## As1 Bi1 Sr3 [Pmmn]
evGW@r²SCAN results
theoretical band gap E_g: 1.1 eV

## As1 In4 Sb3 [P3m1]
HISS results
theoretical band gap E_g: 0.0 eV

## Bi3 O4 Se2 Y1 [Amm2], -0.5% equibiaxial strain in (001)
HSE12s results
theoretical band gap E_g: 2.2 eV

## Ti3WPd2 [Cmmm], at 4.5 GPa
DFT-HSE06 results
theoretical band gap E_g: 0.0 eV

## Ge1 Pt4 Si3 [R3m]
DFT (LDA) results
theoretical band gap E_g: 0.0 eV

## zinc-blende CuO
HISS results
theoretical band gap E_g: 0.0 eV

## As1 Cd1 In1 S1 [R3m], -1.5% [0001] uniaxial strain
r²SCAN+D4 results
theoretical band gap E_g: 0.6 eV

## F1 Rb3 Se1 [Pm-3m]
DD-RSH-CAM results
theoretical band gap E_g: 3.9 eV

## Hf1 O2 [Pca2_1]
DFT-r2SCAN results
theoretical band gap E_g: 4.9 eV
measured: Hf1 O2 (phase not stated): band gap 5.68 eV (approximate value)

## h-BN [P6_3/mmc], strained +4.5% in shear between [1-100] and [0001]
DD-r²SCANH results
theoretical band gap E_g: 6.7 eV
measured: unstrained BN (hexagonal, P63/mmc): band gap 6.4 eV (approximate)

## Al2 In1 Lu1 O6 [P-3m1]
DFT-PBEsol results
theoretical band gap E_g: 2.5 eV

## Mg4 Se2 Sn1 Te3 [R3m], -2% equibiaxial strain in (0001)
DFT-HSE06 results
theoretical band gap E_g: 0.3 eV

## TiRu2 [P-6m2], on the lattice of MoRu2
DFT-HSE06 results
theoretical band gap E_g: 0.0 eV

## Al1 In1 N4 Sc2 [Pm]
DFT-HSE06 results
theoretical band gap E_g: 2.9 eV

## Ca2 La1 O6 Ta1 [R-3], P = 20 GPa
DFT-HSE06 results
theoretical band gap E_g: 5.3 eV

## C1 La1 Si2 W2 [P4/mmm]
MS1 results
theoretical band gap E_g: 0.0 eV

## W2AlGaS8 [Cm], +6.75% shear strain between [010] and [100]
DFT-PBEsol results
theoretical band gap E_g: 0.0 eV

## Ag1 K2 Sb1 [Cmcm], -2.25% [100] uniaxial strain
DFT-r2SCAN results
theoretical band gap E_g: 1.4 eV

## Au1 Ga1 [P-6m2]
DFT-PBEsol results
theoretical band gap E_g: 0.0 eV
measured: Au1 Ga1 (Pnma): band gap 0 eV (a metal, no gap)

## In4 Li1 Pd2 Sr1 [Immm]
DFT-HSE06 results
theoretical band gap E_g: 0.0 eV

## Ni1 Sn2 [R-3m], lattice fixed to that of AuSn2
PBEsol+DMFT results
theoretical band gap E_g: 0.0 eV

## In3 N6 Sc2 Y1 [P-3m1]
DFT-HSE06 results
theoretical band gap E_g: 1.7 eV

## HgBi2F8 [C2/m]
DFT (LDA) results
theoretical band gap E_g: 3.1 eV

## gamma′-TaCo3, +2.4% equibiaxial strain in (111)
DFT-HSE06 results
theoretical band gap E_g: 0.0 eV